ZnBe4SeTe4 [Imm2] | r2SCAN | formation energy -0.54 eV/atom
Mg3SnSe2Te2 [P4/mmm, No. 123] | PET-OMAD-S (machine-learned potential) (remark: without LO-TO splitting) | highest zone-center phonon 252 cm-1
tungsten mononitride (WN) [P63mc, No. 186] | SG4 | volume 11.6 Å³/atom [experiment: WN (P-6m2): volume 10.23 Å³/atom (diffraction)]
Sr2NiAuAl4 [Amm2, No. 38], biaxially strained by -2% in the (001) plane | PBEsol (remark: doubtful) | energy relative to the unstrained cell 8.208 meV/atom
Sr3Mg2P4 [C2/m, No. 12], biaxially strained by +2% in the (100) plane | vdW-DF2 | computed band gap 0.00 eV
AgCu2Al3In [Amm2, No. 38] | HSE06 | computed band gap 0.00 eV
SrCaSn4O10 [P1, No. 1] | r2SCAN | volume 13.5 Å³/atom
K5AuO2Se [P4/mmm, No. 123] | r2SCAN | formation energy -1.24 eV/atom
CHN5O3 [Cc, No. 9] | mTASK (remark: doubtful) | hole mass (harmonic mean over directions) 5.231 m_e
Mg4PdRh [Cmmm, No. 65] | PBEsol | density of states within about 0.2 eV of the Fermi level 0.397 states/eV per atom
SiGeC2 [P3m1, No. 156], 8 GPa | HSE06 | computed band gap 2.58 eV
Pb2HfTiO6 [P4/mmm] | MACE-MPA-0 (machine-learned potential) (remark: without LO-TO splitting) | highest zone-center phonon 718 cm-1
As5SbS4Te5 [P3m1, No. 156] | rev-vdW-DF2 | formation energy -0.07 eV/atom
La2Fe4AsPN2 [Amm2, No. 38], ferromagnetic order | HSE06 (remark: doubtful: it relaxed to a cell whose proportions differ from the given one's by over 8%) | formation energy -0.85 eV/atom
AgZn5 [P-62m, No. 189] | HSE12s (remark: without LO-TO splitting) | highest zone-center phonon 206 cm-1
CrFeCo4Al2 [R-3m, No. 166] | r2SCAN | magnetic moment 1.01 μB/atom